Computed values

Task: estimate the HSEsol result for WTi2C2Si (P63/mmc).
Answer: density of states within about 0.4 eV of the Fermi energy 0.345 states/eV per atom

Q: What does GGA-PBEsol give for hexagonal C40 titanium disilicide?
A: The mean atomic volume is 14 A^3/atom.
Experiment gives TiSi2 (Fddd) a volume of 14.14 Å³/atom (diffraction).

Q: What does GGA-PBEsol give for CoIn2Te4 (C2)?
A: The magnetic moment per atom is 0.4 μB/atom.

Q: What does r2SCAN meta-GGA give for a neutral Pd-on-Ca antisite defect (Pd_Ca) in CaGePd₂Si (No. 129) (supercell size: 30 atoms, reference: pure elements)?
A: The defect formation energy is 2.5 eV.

Task: estimate the HISS result for a (001)-oriented surface of lead sesquioxide (No. 14) (7.2 Å thick layer).
Answer: EA 4.2 eV

Task: estimate the PET-OMAD-S (machine-learned potential) result for a Te dopant on a Sb site (Te_Sb) (site 2 of 4) in Ga₂In₃PSb₄ (No. 160) (1 out of 16).
Answer: energy of substitution -0.2 eV

Q: What does v2-sregTM give for a (100)-oriented surface of CaGa₂PtRh (No. 129) (6.4 Å thick layer) (remark: doubtful)?
A: The density of states within about 0.2 eV of the Fermi energy is 0.374 states/eV per atom.

Task: estimate the PET-OMat-S (machine-learned potential) result for the (010) surface of AgMnO2 (C2/m) (8.6 Å film) (remark: not the ground state).
Answer: surface formation energy 1.0 J/m2

Q: What does GGA-PBEsol give for AuNi₄Sc (No. 216)?
A: The density of states within about 0.4 eV of the Fermi energy is 1.109 states/eV per atom.

Task: estimate the PET-OMat-S (machine-learned potential) result for a (001)-oriented surface of GeKTe₃ (No. 2) (6.5 Å thick layer).
Answer: surface formation energy 0.2 J/m2

Task: estimate the PBE0-1/3 result for Sc₂SrTe₄ (No. 11).
Answer: theoretical largest E_g near the Fermi energy 1.871 eV and theoretical energy gap between occupied and unoccupied states 1.871 eV

Q: What does BLYP give for a neutral Bi monovacancy (V_Bi) (next to 3 I, 2 S and 1 Te) in a sheet of Bi₂I₂STe (cell size N_atoms = 36)?
A: The theoretical energy gap between occupied and unoccupied states is 0.307 eV.

Task: estimate the HSE06 hybrid DFT result for Au₂Ca₉Mg₉Pd₁₆Si₁₈ (No. 12) (two solute atoms far from each other) (remark: doubtful: it includes the strain energy of another functional's geometry).
Answer: energy change ΔE on forming the pair from isolated defects 0.028 eV

Q: What does BEEF-vdW give for a Pd dopant on a Hg site (Pd_Hg) in stannite Cu₂GeHgS₄ (1 out of 4) (remark: doubtful)?
A: The energy of substitution is 0.1 eV.

Task: estimate the HSE12s result for a neutral Si-on-Au antisite defect (Si_Au) in AuSiY (No. 62) (cell size N_atoms = 24).
Answer: density of states within about 0.4 eV of the Fermi energy 0.320 states/eV per atom

Q: What does HSE06 hybrid DFT give for a neutral C monovacancy (V_C) (site 5 of 5) in C₅MoTiZr₃ (No. 8) (cell size N_atoms = 30)?
A: The density of states within about 0.4 eV of the Fermi energy is 0.168 states/eV per atom.